formula	symmetry	case	theory	remark	result	experimental value
Ba2SrCaO4	P4/mmm, tetragonal	-	LDA (VWN)	doubtful	m_h* (harmonic average over directions) 0.851 m₀	-
Al5GaP5As	P1	-	PBEsol	-	m_h* (harmonic average over directions) 0.303 m₀; shear modulus (VRH average) 45.59 GPa; isotropic Young's modulus in the Voigt–Reuss–Hill (VRH) scheme 115.8 GPa; max. Γ phonon freq. (computed cell) 435.3 cm-1; excess enthalpy over a mechanical mixture of C2 Ga6P5As and C2 Al6P5As 3.358 meV per atom; polycrystalline Poisson's ratio ν (Hill average) 0.270	-
K2IBr3	C2/m, monoclinic	-	r2SCAN	doubtful	m_h* (harmonic average over directions) 3.065 m₀	-
CoCl3	R-3, rhombohedral	sheet, thickness 1 layer	r2SCAN+rVV10	-	m_h* (harmonic average over directions) 4.201 m₀	-
Cu4Sb4Se3STe4	Pm, monoclinic	-	r2SCAN+D3(BJ)	doubtful	m_h* (harmonic average over directions) 0.479 m₀	-
Bi4STe2Se3	Cm, monoclinic	-	r2SCAN+D3(BJ)	-	m_h* (harmonic average over directions) 0.255 m₀; excess enthalpy over a mechanical mixture of Cm Bi4STe5 and Cm Bi4SSe5 11.65 meV per atom	-
YSbO3	R3m, rhombohedral	-	mBJ	-	m_h* (harmonic average over directions) 2.708 m₀	-
FrK2As	Fm-3m	-	r2SCAN+D4	doubtful	m_h* (harmonic average over directions) 0.416 m₀	-
Ag2Zn4AlGaSe8	Amm2, orthorhombic	-	PBEsol	-	m_h* (harmonic average over directions) 0.224 m₀; excess enthalpy over a mechanical mixture of I-42m AgZn2AlSe4 and I-42m AgZn2GaSe4 0.064 meV per atom	-
Y2O3	C2/m, monoclinic	-	HISS	-	m_h* (harmonic average over directions) 0.915 m₀; shear modulus (VRH average) 55.19 GPa; isotropic Young's modulus in the Voigt–Reuss–Hill (VRH) scheme 148.4 GPa; elastic modulus C11 278.2 GPa; elastic modulus C12 156.7 GPa; elastic modulus C13 103.2 GPa	Y2O3 (Ia-3): shear modulus 66.3 GPa (single crystal, 295 K, Brillouin spectroscopy), Young's modulus 175 GPa (298 K)
Li5CuO4	C2/m, monoclinic	-	PBEsol+U+D3(BJ)	doubtful	m_h* (harmonic average over directions) 3.111 m₀	-
Ca2MgTe3	Immm, orthorhombic	-	r2SCAN	-	m_h* (harmonic average over directions) 0.388 m₀; optical transition energy (median) 5.182 eV	-
Cu2ZnGeS4	C2	-	HSE06	-	m_h* (harmonic average over directions) 0.461 m₀	-
Sn2O3	C2/m, monoclinic	sheet, thickness 1 layer	r2SCAN+D3(BJ)-ATM	-	m_h* (harmonic average over directions) 0.956 m₀	-
SrThBr6	Pmma, orthorhombic	-	rVV10	-	m_h* (harmonic average over directions) 1.281 m₀	-
Rb8Na4Bi3As	Imm2, orthorhombic	-	r2SCAN	-	m_h* (harmonic average over directions) 0.625 m₀; shear modulus (VRH average) 7.79 GPa; isotropic Young's modulus in the Voigt–Reuss–Hill (VRH) scheme 19.45 GPa; max. Γ phonon freq. (computed cell) 149.0 cm-1; excess enthalpy over a mechanical mixture of P63/mmc Rb2NaBi and P63/mmc Rb2NaAs 7.304 meV per atom; polycrystalline Poisson's ratio ν (Hill average) 0.248	-